Simulation summary

[r²SCAN] ZnSbO2I [No. 11] (remark: doubtful: it relaxed to a cell whose proportions differ from the given one's by over 8%): ΔE_f = -1.26 eV atom⁻¹
[r²SCAN] Cd3In2GaP3Se3 [No. 8], at p = 3 GPa: minimum optical phonon frequency ω_min at the Γ point (imaginary modes negative) = 40.34 cm^-1
[PET-OMAD-S+D3(BJ) (machine-learned potential)] LaAg2InO4 [No. 164]: incompressibility = 95 GPa
[GGA-PBEsol] CaCu4Cd [F-43m] (remark: without LO-TO splitting): highest Γ-point phonon frequency = 260 cm^-1
[HSE06] Nb3Mo [No. 225]: average DOS within approximately ±0.2 eV of the Fermi level = 0.936 states/eV per atom, mean magnitude of the group velocity on the Fermi surface = 6.583 10⁵ m/s
[MACE-MPA-0+D3(BJ) (machine-learned potential)] 1T-PtS2, shear strain of +1.12% between the [1-100] and [0001] directions (remark: without LO-TO splitting): highest Γ-point phonon frequency = 325 cm^-1; vs measured: PtS2 (P-3m1): highest zone-centre phonon = 343 cm⁻¹ (film, Raman)
[WC] Cd2GeTe4 [No. 82]: minimum optical phonon frequency ω_min at the Γ point (imaginary modes negative) = 47.07 cm^-1
[GGA-PBEsol] CrMo2Rh6Pt3 [No. 12]: polycrystalline Poisson's ratio ν (Hill average) = 0.269, polycrystalline longitudinal elastic wave velocity v_l = 5.882 km/s, S-wave velocity of the polycrystalline material = 3.308 km/s, elastic-constant Debye temperature T_D = 454.4 K
[GGA-PBEsol] Cr2MoVN4 [No. 156]: volume per atom = 8.5 Å^3/atom
[HSE06] TiV2RuN4 [P-3m1]: volume per atom = 8.9 Å^3/atom
[SevenNet-0 (machine-learned potential)] YCoNiB2 [No. 119] (remark: without LO-TO splitting): highest Γ-point phonon frequency = 529 cm^-1
[HSE06] Sc2PBi [No. 194]: minimum optical phonon frequency ω_min at the Γ point (imaginary modes negative) = 60.24 cm^-1